When Po4S5O3 (space group No. 215) is calculated with DFT-LDA, the volume is 20.3 Å³ per atom.
We ran PET-MAD-S 1.6 (machine-learned potential) on TaPt2 intermetallic (space group No. 63) and found that its volume is 16.1 Å³ per atom. In the lab, it shows a volume of 15.90 Å³/atom (diffraction).
We ran MACE-MPA-0 (machine-learned potential) on Mn3Fe2Co2 (space group R-3m) and found that its volume is 10.7 Å³ per atom.
We ran Stillinger-Weber (force field) on Zn2Hg3S2Te3 (space group Cm) and found that its volume is 27.4 Å³ per atom.
When CaF2 (space group Fm-3m) is calculated with r2SCAN+rVV10, the volume is 13.2 Å³ per atom. Experiment gives it a volume of 13.59 Å³/atom (diffraction).
When YbZnSn (space group P63mc) is calculated with DFT (PBEsol), the volume is 21.9 Å³ per atom. Experiment gives it a volume of 23.32 Å³/atom (diffraction).
We ran DFT (PBEsol) on Cd3Pb2Sn3S8 (space group Pmm2) and found that its volume is 22.7 Å³ per atom.
We ran OFR2 on barium aluminum sulfide (BaAl2S4) (space group No. 66) and found that its volume is 24.9 Å³ per atom.
When AgBiSb2Te4 (space group No. 139) is calculated with DFT (r2SCAN), the volume is 30.5 Å³ per atom.
We ran r2SCAN0 on Li3Al2GaS6 (space group Cm) and found that its volume is 17.2 Å³ per atom.
We ran HISS+SOC on In3GaSb3As (space group No. 6) and found that its volume is 32.8 Å³ per atom.
When MnAgIn2Se2S2 (space group Fmm2) is calculated with MACE-MPA-0 (machine-learned potential), the volume is 26.9 Å³ per atom.
When Sc7BiO4S8 (space group No. 107) is calculated with rev-vdW-DF2, the volume is 17.7 Å³ per atom.
We ran DFT (PBEsol) on ruthenium platinum phosphide (RuPtP) (space group No. 216) and found that its volume is 14.2 Å³ per atom.
When indium aluminum gallium phosphide (In6Al3GaP10) (space group No. 5) is calculated with DFT (r2SCAN), the volume is 23.5 Å³ per atom.
We ran DFT (PBEsol) on V4Cr2Mn3 intermetallic (space group No. 164) and found that its volume is 11.5 Å³ per atom.
We ran DFT (r2SCAN) on lead selenide (PbSe) (space group No. 194) and found that its volume is 29.9 Å³ per atom. In experiments on PbSe (Fm-3m), the volume is 28.67 Å³/atom (298 K, diffraction).
When cobalt silver palladium antimonide (Co3Ag2PdSb6) (space group No. 148) is calculated with GAM, the volume is 20.4 Å³ per atom.
We ran PET-OMat-S (machine-learned potential) on FeIn2Se4 (space group I-42m) and found that its volume is 28.5 Å³ per atom.
When HfFeIr2Ni2Ga2 (space group No. 115) is calculated with MACE-MPA-0 (machine-learned potential), the volume is 14.2 Å³ per atom.
When calcium rhodium iron phosphide (CaRhFeP2) (space group No. 22) is calculated with DFT (PBEsol), the volume is 14.7 Å³ per atom.
When TiIrZnGa intermetallic (space group No. 216) is calculated with DFT (r2SCAN), the volume is 14.3 Å³ per atom.
When Al2PN (space group P4/mmm) is calculated with DFT (PBEsol), the volume is 12.4 Å³ per atom.
When RhCo4 intermetallic (space group No. 139) is calculated with DFT (r2SCAN), the volume is 11.6 Å³ per atom.
We ran DFT (PBEsol) on YCuOS (space group P4/nmm) and found that its volume is 14.6 Å³ per atom.
We ran hybrid DFT (HSE06) on Pb4S3Se (space group No. 11) and found that its volume is 27.3 Å³ per atom.
We ran DFT (PBEsol) on strontium palladium phosphide (SrPdP) (space group No. 187) and found that its volume is 21.4 Å³ per atom.
When magnesium mercury selenide (MgHg2Se3) (space group No. 8) is calculated with N12, the volume is 28.2 Å³ per atom.
When RuRhCo3 (space group Cm) is calculated with DFT (r2SCAN), the volume is 12.4 Å³ per atom.
When Zn2SiGeAs4 (space group Ama2) is calculated with DFT (r2SCAN), the volume is 22.1 Å³ per atom.
We ran DFT (r2SCAN) on Au2Al (space group Fm-3m) and found that its volume is 18.4 Å³ per atom.
We ran DFT (PBEsol) on MgCdTaPd9 intermetallic (space group No. 139) and found that its volume is 15.1 Å³ per atom.